Simulation summary

Q: What does PBEsol give for LuTaN2O (Ima2)?
A: The ρ is 11.06 g/cm^3, the mean distance to the closest neighbouring atom is 2.067 Å, the cell length a is 7.758 Å, the b-axis length is 5.511 Å, the c-axis length is 5.619 Å and the average of the 5 shortest interatomic distances from the Lu site is 2.292 Å.

Q: What does r2SCAN give for In4C3 (R-3m)?
A: The ρ is 6.928 g/cm^3, the mean distance to the closest neighbouring atom is 2.234 Å, the cell length a is 3.746 Å, the c-axis length is 29.30 Å and the average distance from the In site to its first coordination shell is 2.295 Å.

Q: What does PBEsol give for BaPtSn (P-6m2)?
A: The ρ is 8.709 g/cm^3, the mean distance to the closest neighbouring atom is 2.954 Å, the cell length a is 4.608 Å, the c-axis length is 4.677 Å and the average of the 3 shortest interatomic distances from the Pt site is 2.661 Å.

Task: estimate the r2SCAN result for Pd7PtIn4 (P-1).
Answer: ρ 11.71 g/cm^3, mean distance to the closest neighbouring atom 2.756 Å, cell length a 4.822 Å, b-axis length 6.638 Å, c-axis length 7.012 Å and mean bond length at the Pd site for 12-fold coordination 2.866 Å

Task: estimate the r2SCAN result for Au4SbPBi2 (I-4).
Answer: ρ 11.06 g/cm^3, mean distance to the closest neighbouring atom 2.526 Å, cell length a 5.066 Å, c-axis length 15.89 Å and average of the 4 shortest interatomic distances from the Au site 2.689 Å

Q: What does HSE06 give for Rb5CuSbAs (R3m)?
A: The ρ is 3.749 g/cm^3, the mean distance to the closest neighbouring atom is 3.166 Å, the cell length a is 6.109 Å, the c-axis length is 28.27 Å and the average distance from the Rb site to its first coordination shell is 4.076 Å.

Task: estimate the r2SCAN result for Ta3Mo (P2/m).
Answer: ρ 15.28 g/cm^3, mean distance to the closest neighbouring atom 2.784 Å, cell length a 2.874 Å, b-axis length 4.576 Å, c-axis length 5.373 Å and β angle of the conventional unit cell 100.8 deg

Q: What does r2SCAN give for HfAu6Ga (P4/mmm)?
A: The ρ is 16.60 g/cm^3, the mean distance to the closest neighbouring atom is 2.876 Å, the cell length a is 6.171 Å, the c-axis length is 3.758 Å and the average of the 12 shortest interatomic distances from the Au site is 2.948 Å.

Q: What does PBEsol give for CaLa2Cu (P4/mmm)?
A: The ρ is 5.121 g/cm^3, the mean distance to the closest neighbouring atom is 3.211 Å, the cell length a is 3.691 Å, the c-axis length is 9.080 Å and the average of the 8 shortest interatomic distances from the Cu site is 3.051 Å.

Task: estimate the r2SCAN result for SrVO2 (R-3m) (remark: not the ground state).
Answer: ρ 5.460 g/cm^3, mean distance to the closest neighbouring atom 2.291 Å, cell length a 3.372 Å, c-axis length 15.80 Å and average of the 6 shortest interatomic distances from the Sr site 2.496 Å

Q: What does r2SCAN give for YIn2Ga2N5 (Imm2)?
A: The ρ is 6.147 g/cm^3, the mean distance to the closest neighbouring atom is 2.065 Å, the cell length a is 3.424 Å, the b-axis length is 3.431 Å, the c-axis length is 24.28 Å and the average of the 4 shortest interatomic distances from the Y site is 2.220 Å.

Task: estimate the r2SCAN result for BC8 silicon (-1% biaxial strain in the (001) plane).
Answer: ρ 2.585 g/cm^3, mean distance to the closest neighbouring atom 2.310 Å, distance from silicon to the closest atom in its first coordination shell 2.310 Å, longest Si–X distance (X = first-shell neighbor) 2.386 Å and ε⊥ (normal to the (001) plane) 0.397 %
Experiment gives Si (Si-III (gamma), cubic, Ia-3) a density of 2.559 g/cm³ (metastable, after pressure release).

Task: estimate the r2SCAN result for NbV5Sn2 (P-4m2).
Answer: ρ 7.747 g/cm^3, mean distance to the closest neighbouring atom 2.513 Å, cell length a 5.042 Å, c-axis length 4.933 Å and average of the 2 shortest interatomic distances from the Nb site 2.467 Å

Q: What does r2SCAN give for Th4N4I3Br (I4mm)?
A: The ρ is 7.469 g/cm^3, the mean distance to the closest neighbouring atom is 2.728 Å, the cell length a is 5.798 Å, the c-axis length is 19.11 Å and the average of the 18 shortest interatomic distances from the I site is 4.045 Å.

Task: estimate the r2SCAN result for In3P2Sb (Imm2).
Answer: ρ 5.112 g/cm^3, mean distance to the closest neighbouring atom 2.601 Å, cell length a 4.324 Å, b-axis length 12.98 Å, c-axis length 6.115 Å and average of the 4 shortest interatomic distances from the Sb site 2.800 Å

Q: What does HSE06 give for RbKNaAs (P6_3mc)?
A: The ρ is 2.668 g/cm^3, the mean distance to the closest neighbouring atom is 3.333 Å, the cell length a is 5.383 Å, the c-axis length is 11.04 Å and the average of the 3 shortest interatomic distances from the As site is 3.108 Å.

Task: estimate the r2SCAN result for SrCaBeP2 (Cmc2_1).
Answer: ρ 3.011 g/cm^3, mean distance to the closest neighbouring atom 2.571 Å, cell length a 4.024 Å, b-axis length 15.69 Å, c-axis length 6.942 Å and average of the 4 shortest interatomic distances from the Be site 2.402 Å

Task: estimate the r2SCAN result for Ag4NiZn3 (P4/mmm).
Answer: ρ 9.490 g/cm^3, mean distance to the closest neighbouring atom 2.676 Å, cell length a 3.121 Å, c-axis length 12.33 Å and average of the 14 shortest interatomic distances from the Ag site 2.871 Å

Task: estimate the r2SCAN result for InAl4P2N3 (R3m).
Answer: ρ 3.601 g/cm^3, mean distance to the closest neighbouring atom 2.001 Å, cell length a 3.476 Å, c-axis length 43.19 Å and average of the 4 shortest interatomic distances from the N site 2.047 Å

Task: estimate the r2SCAN result for ZrPt8 (I4/mmm).
Answer: ρ 19.38 g/cm^3, mean distance to the closest neighbouring atom 2.795 Å, cell length a 8.443 Å, c-axis length 3.971 Å and average of the 12 shortest interatomic distances from the Zr site 2.799 Å
As measured, it has a = 8.411, c = 3.96 Å (polycrystal, X-ray diffraction at room temperature).

Q: What does r²SCAN+rVV10 give for Mg3Zn3Te5Se (Cm)?
A: The ρ is 4.696 g/cm^3, the mean distance to the closest neighbouring atom is 2.618 Å, the cell length a is 7.421 Å, the b-axis length is 11.93 Å, the c-axis length is 8.365 Å and the β angle of the conventional unit cell is 109.7 deg.

Q: What does r2SCAN give for RuNi4 (R-3m)?
A: The ρ is 9.832 g/cm^3, the mean distance to the closest neighbouring atom is 2.476 Å, the cell length a is 2.538 Å, the c-axis length is 30.51 Å and the average of the 12 shortest interatomic distances from the Ni site is 2.514 Å.

Task: estimate the r2SCAN result for Heusler ZrNi2Ga (Fm-3m).
Answer: ρ 8.296 g/cm^3, mean distance to the closest neighbouring atom 2.625 Å, cell length a 6.063 Å and average of the 8 shortest interatomic distances from the Ni site 2.625 Å
Experiment gives ZrNi2Ga (Fm-3m) a = 6.098 Å (L2_1 Heusler, polycrystal, 300 K, powder XRD Rietveld).

Q: What does r2SCAN give for Rh6ZnAgGa4 (I4/mmm)?
A: The ρ is 10.69 g/cm^3, the mean distance to the closest neighbouring atom is 2.575 Å, the cell length a is 4.239 Å, the c-axis length is 18.49 Å, the mean bond length at the Zn site for 8-fold coordination is 2.717 Å and the mean bond length at the Ag site for 8-fold coordination is 2.717 Å.